DFT results

* Mn2PdZn in P4/mmm, tetragonal, biaxial ε_∥ = +0.5%, (001) plane: DFT (PBE) density of states within about 0.4 eV of the Fermi level 0.805 states/eV per atom, largest spin moment on one atom 3.665 μB, energy relative to the unstrained cell 0.194 meV/atom, mean in-plane stress, positive in tension 0.178 GPa
* TaNbN2 in P3m1: DFT (PBE) volume 13.2 Å³/atom
* FeCo2Te4 in C2/m, monoclinic: DFT (PBE) net moment 0.20 μB/atom
* ScBP2 in Amm2, orthorhombic: TPSS density of states within about 0.4 eV of the Fermi level 0.210 states/eV per atom
* ordered Sn0.375Si0.125Ge0.5 in Cm, monoclinic, biaxial ε_∥ = -1%, (001) plane: DFT (PBEsol) volume 26.3 Å³/atom
* SiWS5 in I4mm, tetragonal: DFT (PBEsol) energy of formation 0.13 eV/atom
* InGaAsSb in P3m1, trigonal: DFT (PBE) lattice constant a 4.371 Å, lattice constant c 7.264 Å, density 5.267 g/cm³, mean distance to the nearest neighbour 2.656 Å
* ordered Zr0.25Ti0.75O2 in P-4m2, tetragonal, under uniaxial strain of +1.5% in the [110] direction, other dimensions fixed: GFN1-xTB (tight binding) energy relative to the unstrained cell 1.743 meV/atom, uniaxial stress, positive in tension 3.353 GPa
* Ta4WTiC6 in C2/m, monoclinic: LDA (VWN) density of states within about 0.4 eV of the Fermi level 0.335 states/eV per atom
* FeIrCdPb in P4mm: SevenNet-l3i5 (machine-learned potential) bulk modulus 127 GPa
* layered perovskite Cs3Sb2Br9, uniaxial strain ∥ [1-100]: -1%: DFT (PBE) volume 40.7 Å³/atom; vs lab value: unstrained Cs3Sb2Br9 (P-3m1): volume 37.80 Å³/atom (diffraction)
* Ti3Co3Ge2Si in P-6, hexagonal: DFT (PBEsol) volume 13.0 Å³/atom